Simulation summary

B2 Ti1 V1 (Amm2), 1 + 1 superlattice
functional: RPA@r2SCAN
ΔEf: -0.8 eV per atom

Ba1 Cu2 Eu1 F2 Se2 (P4mm), 1 + 1 superlattice
functional: DFT (PBEsol)
ρ: 6.967 g/cm³
mean nearest-neighbor separation: 2.495 angstrom
a: 4.064 angstrom
c lattice constant: 8.837 angstrom
average nearest-neighbor distance around Eu (CN = 4): 2.468 angstrom
average nearest-neighbor distance around Ba (CN = 4): 2.605 angstrom

Ca1 Mg2 S3 (P-3m1)
functional: TASK
direction-averaged hole mass mh (harmonic mean): 0.601 m_e

CeSnO4 (R-3m), 1 + 1 superlattice
functional: r2SCAN meta-GGA
Hill-averaged shear modulus GH: 63.51 GPa
VRH-averaged elastic modulus E: 172.5 GPa
Poisson's ratio (Voigt–Reuss–Hill average): 0.358
longitudinal wave velocity of the polycrystalline aggregate: 6.264 km/s
S-wave velocity of the polycrystalline material: 2.944 km/s
Debye temperature from elastic constants: 428.6 K

Pd1 Pt1 V6 (P-4m2), 2 + 2 superlattice
functional: GAM
V/N: 14 Å³ per atom

Al2 La1 O6 Sc1 (P4/mmm), 1 + 1 superlattice
functional: DFT (PBEsol)
V/N: 10 Å³ per atom

Nb1 Ti1 (P-3m1), 4 + 4 superlattice
functional: MS-B86bl
V/N: 18 Å³ per atom

Fe1 O2 Sr1 (Cmcm)
functional: r2SCAN meta-GGA
largest local magnetic moment (spin contribution): 3.470 Bohr magnetons
experiment: Fe1 O2 Sr1 (P4/mmm): ordered moment = 3.6 μB (for Fe, 10 K, neutron powder diffraction)